formula	space group	case	theory	remark	result	experimental value
CoAl6(201) slab	Cmcm	no spin	r2SCAN meta-GGA	-	workfunction 4.22 eV	-
Zr2Fe3Pd(11-20) slab	R-3m	-	r2SCAN meta-GGA	-	specific surface energy 2.21 J m-2	-
Sr5V3O12I(10-11) slab	P63/m	-	r2SCAN meta-GGA	-	specific surface energy 0.54 J m-2	-
B1 CaS	-	-	the study of doping limits (r²SCAN, against HSE06's band edges)	-	lowest Fermi level attainable by p-type doping, referenced to the VBM -0.51 eV; n-type Fermi-level pinning position below the conduction band edge -1.36 eV	-
V2O5·3H2O	C2	-	r²SCAN+rVV10	-	compression modulus 39 GPa	-
NaPtRhO4	Pnma	-	DD-RSH-CAM with spin-orbit coupling	-	computed smallest vertical gap relative to the band gap Eg, both from DD-RSH-CAM 0.04 eV	-
AgCuSb2Se4	P21/m	-	r²SCAN+D4	-	E_form -0.23 eV atom⁻¹	-
NaBa2La5Zn16Al8	P4/mmm	-	r²SCAN+rVV10	-	shear modulus μ 31 GPa; Young's modulus (Y) 74 GPa	-
HfBi2	Pnnm	-	r²SCAN+rVV10	-	shear modulus μ 43 GPa; Young's modulus (Y) 110 GPa	-
Ca3Be4P4F2	I4/mmm	carriers: holes	HSE06 with spin-orbit coupling where it matters, averaged at 300 K, over all directions	-	average hole effective mass (HSE06) 0.55 m_e	-
CaCu7O12	Im-3	-	r2SCAN meta-GGA	-	maximum local moment m_max 0.56 Bohr magnetons; saturation magnetization 0.00 T; modulus of the electron spin polarization P(EF) 0.00 %; energy of the lowest non-ferromagnetic order relative to the ferromagnetic state -30 meV per magnetic atom	-
CdP2H	C2/c	-	r2SCAN meta-GGA	-	E_form -0.10 eV atom⁻¹	-
Ba3Pt2O7	Cc	-	r2SCAN meta-GGA	-	shear modulus μ 33 GPa; Young's modulus (Y) 86 GPa	-
GeO2	I-42d	-	HSE06 hybrid DFT	-	computed direct band gap 4.79 eV; D_calc 4.43 g/cc; ΔE vs. competing phases 137 meV per atom	GeO2 (amorphous): density = 3.638 g/cm³; GeO2 (rutile, P42/mnm): band gap = 4.6 eV (single crystal, spectroscopic ellipsometry)
MnFe(102) slab	Pmma	-	r2SCAN meta-GGA	-	specific surface energy 1.98 J m-2	-
Pr6Dy9H4O15F11	Cm	calcium-on-dysprosium substitution (CaDy)	the study of a defect (r²SCAN, against HSE06's band edges)	-	formation energy of the dopant with the Fermi level at midgap 1.18 eV	-
W5O12F6	P1	-	HSE06 hybrid DFT	-	computed direct band gap 3.97 eV	-
Tl4TiSiO10	P21/m	-	HSEsol	-	net magnetic moment μ 0.00 μ_B/atom	-
CdCO3·H2O	C2/c	-	HSE06 hybrid DFT	-	computed band gap 4.71 eV	-
Hg2P2Se6	C2/c	-	r²SCAN+rVV10	-	computed band gap 1.42 eV	-
Sr2CuSIF2	P4/nmm	-	r2SCAN meta-GGA	-	shear modulus μ 17 GPa; Young's modulus (Y) 42 GPa	-
La	Fm-3m	-	r²SCAN+rVV10	-	E_form 0.07 eV atom⁻¹	-
In5N4	R3m	-	r²SCAN+rVV10	-	compression modulus 118 GPa	-
Ca8Gd15AuO32	R-3m	-	HSE06 hybrid DFT	the magnetic order is undecided	net magnetic moment μ 0.34 μ_B/atom	-
BaLaYSiO3N2	Fmmm	-	r2SCAN meta-GGA	-	computed direct band gap 2.17 eV	-
ZrIrPt2(221) slab	P4/mmm	-	DFT (PBEsol)	-	workfunction 4.73 eV	-
K2PdSiTe4	I4/mcm	-	a learned potential, on a structure that the potential relaxed and DFT didn't	-	volume of the MLFF-optimized structure without DFT optimization 30.74 Å³ per atom; E_f (MLIP energy and geometry, not DFT-relaxed) -0.687 eV atom⁻¹; energy relative to competing phases from a machine-learning potential, on a geometry optimized with the potential but not with DFT 18 meV per atom	-
Y3AgSiSe7	R3	-	r²SCAN+rVV10	-	compression modulus 44 GPa	-
Sr2Pt2Al	P21/c	-	r2SCAN meta-GGA	-	shear modulus μ 32 GPa; Young's modulus (Y) 84 GPa	-
YFe2O5	Cmc21	-	r²SCAN+U	-	shear modulus μ 44 GPa; Young's modulus (Y) 113 GPa	-
paramontroseite VO2	Pnma	-	r2SCAN meta-GGA	-	volume 10.6 Å³ per atom	volume = 11.21 Å³/atom (diffraction)
GaAlN2	P3m1	(10-10) surface	r²SCAN+rVV10	-	specific surface energy 2.33 J m-2	-